First-principles data

compound; space group; system; functional; volume [Å³ per atom]; measured
In2GaAl3P6; Cm, no. 8; -1% uniaxial strain parallel to [010]; GFN1-xTB (tight binding); 23.0; -
rhombohedral BTO; -; (0001) in-plane biaxial strain of -1.5%; WC; 12.5; unstrained BaTiO3 (R3m): volume = 12.83 Å³/atom (diffraction)
InGaO3; R3c, no. 161; (0001) in-plane biaxial strain of +0.8%; GGA-PBEsol; 11.1; unstrained InGaO3 (P63/mmc): volume = 11.42 Å³/atom (diffraction)
LiC; Immm, no. 71; (001) in-plane biaxial strain of +1.5%; MACE-MPA-0 (machine-learned potential); 11.9; unstrained LiC (Immm): volume = 11.99 Å³/atom (diffraction)
ZrTiTaN3; P3m1, no. 156; -; GGA-PBEsol; 10.5; -
Cs2CuAlCl6; P-3m1; -; GGA-PBEsol; 26.1; -
Nb4CN2; I4/mmm, no. 139; (001) in-plane biaxial strain of +1.5%; PET-OMAD-S (machine-learned potential); 12.1; -
RbKTiCl6; F-43m; +1% uniaxial strain along [001]; GGA-PBE; 28.8; -
NiPt2; Fm-3m; -; TPSS; 15.6; -
In4Ga2As3Sb3; Amm2, no. 38; at a pressure of 3 GPa; GGA-PBEsol; 22.7; -
Mg2CdZnO4; P4/mmm, no. 123; -; GGA-PBEsol; 10.7; -
NaZnHBr2; Pmmm, no. 47; at a pressure of 5 GPa; DFT-LDA; 16.8; -
CsCl-type nickel monoaluminide; -; at a pressure of 12 GPa; MACE-MPA-0 (machine-learned potential); 11.3; NiAl (Pm-3m) at ambient pressure: volume = 11.96 Å³/atom (diffraction)
Nb2O5 (niobium(V) oxide); Pbam, no. 55; (010) in-plane biaxial strain of -0.75%; PET-OMat-S (machine-learned potential); 18.1; unstrained Nb2O5 (C2/c): volume = 11.91 Å³/atom (diffraction)
Ti4CoAlN2; P-6m2, no. 187; -3% uniaxial strain parallel to [0001]; GGA-PBEsol; 11.9; -
Sn3GeO8; I-42m, no. 121; (001) in-plane biaxial strain of -1.2%; rigid-ion Morse (force field); 11.1; -